Eu2Sn2O7 pyrochlore: theory against experiment

Formation energy: calculated: r²SCAN -2.553 eV/atom | lab: -2889 kJ/mol, or -2.722 eV/atom (formation enthalpy, drop solution calorimetry with the oxides' enthalpies)
Lattice constant a: calculated: GGA-PBEsol 10.49 Å | lab: 10.474 Å (pyrochlore)